K3Ag3SbAs in R3m, at 1.5 GPa | evGW0@PBEsol | energy at which optical absorption first reaches 10 per micrometre 2.202 eV | reflectivity R(λ = 589 nm) 32.12 % | refractive index n (λ = 589 nm) 3.574 | extinction coefficient at 589 nm 0.373 | refractive index n (λ = 193 nm) 1.007 | extinction coefficient at 193 nm 1.340
C$_{10}$H$_{8}$N$_{2}$S in P$\bar{1}$, under 1.5 GPa pressure | rVV10 | effective mass of electrons 2.40 m_e
Pd$_{3}$Fe$_{7}$ in C2/m, FM state | DFT-HSE06 | total magnetic moment per atom 2.3 μ_B/atom
Na$_{2}$LiMnH$_{6}$ in P$\bar{3}$m1 | DFT-PBEsol | formation energy per atom -0.2 eV per atom
4H-GaSe | PET-OMAD-S+D3(BJ) (machine-learned potential) | atomic volume 23 A^3/atom [experiment: volume 24.41 Å³/atom (diffraction)]
Zr3TaGa2 in P-3m1, on the lattice of Zr3TaSn2 | DFT-PBEsol | near-Fermi-level density of states (DOS, window half-width ≈ 0.2 eV) 0.907 states/eV per atom
Cd$_{3}$Zn$_{5}$Se$_{4}$Te$_{4}$ in R3m, uniaxial [0001] strain of -0.75% | DFT-r2SCAN | mean lateral strain ε$_{lat}$ 0.209 %
TlTaF$_{6}$ in R$\bar{3}$m | DFT-PBEsol (remark: doubtful) | effective mass of electrons 4.74 m_e
MgTi3Ir2NiIn2 in Amm2 | DFT-r2SCAN | formation energy per atom -0.5 eV per atom
PbSi5Ge6 in C222 | MN12-SX | calculated E$_{g}$ (direct) 0.659 eV
WNiP in P$\bar{6}$2m, uniaxial [0001] strain of -1.2% | DFT-HSE06 | atomic volume 12 A^3/atom
Pd3Pt3NiSn in Amm2 | SevenNet-l3i5 (machine-learned potential) | atomic volume 16 A^3/atom
W$_{2}$PdPtNi$_{2}$ in P4mm | DFT-r2SCAN | atomic volume 14 A^3/atom
HfZr$_{2}$TiO$_{8}$ in C222, -1.5% (010) biaxial strain | DSH | calculated electronic band gap 6.1 eV
La$_{8}$As$_{4}$Sb$_{3}$P in I4/mmm, uniaxial [001] strain of +1.5% | DFT-r2SCAN | unit-cell edge length a 8.923 angstrom | unit-cell edge length c 12.84 angstrom | mass density 5.871 g/cm^3 | nearest-neighbor distance averaged over all atoms 3.130 angstrom | min. P–1NN distance 3.065 angstrom | longest P–neighbour distance in the first coordination sphere 3.137 angstrom
CaMn$_{2}$P$_{2}$ in I4/mmm, ISPIN = 1 | DFT-r2SCAN | near-Fermi-level density of states (DOS, window half-width ≈ 0.4 eV) 0.940 states/eV per atom
InB3N4 in Amm2 | MS1 (remark: doubtful) | effective mass of electrons 0.35 m_e
MgTiO$_{3}$ in P4mm | PBE0 | calculated electronic band gap 5.4 eV [experiment: MgTiO3 (R-3): band gap 3.7 eV (298 K)]
Hg$_{3}$WN$_{4}$ in I$\bar{4}$2m | DFT-HSE06 | calculated E$_{g}$ (direct) 1.538 eV
VBr$_{2}$Cl in Ama2, with the lattice vectors of TiBr$_{2}$Cl | r2SCAN+rVV10 | near-Fermi-level density of states (DOS, window half-width ≈ 0.2 eV) 0.426 states/eV per atom | near-E$_{F}$ spin polarization 100 % | maximum site-projected spin moment 1.849 μ_B
CO2 in P42/mnm, at 1.5 GPa | rVV10 (remark: doubtful: two programs disagree under rVV10) | hole conductivity effective mass (directional harmonic mean) 2.501 m_e
RuAl$_{2}$ in Cmcm | HISS | atomic volume 13 A^3/atom
Sc$_{2}$Al in P6$_{3}$/mmc, -0.5% (10$\bar{1}$0) biaxial strain | optB88-vdW | near-Fermi-level density of states (DOS, window half-width ≈ 0.2 eV) 1.350 states/eV per atom
HfTaW$_{2}$Si$_{4}$ in Pmmm | PET-OMat-S (machine-learned potential) | formation energy per atom -0.1 eV per atom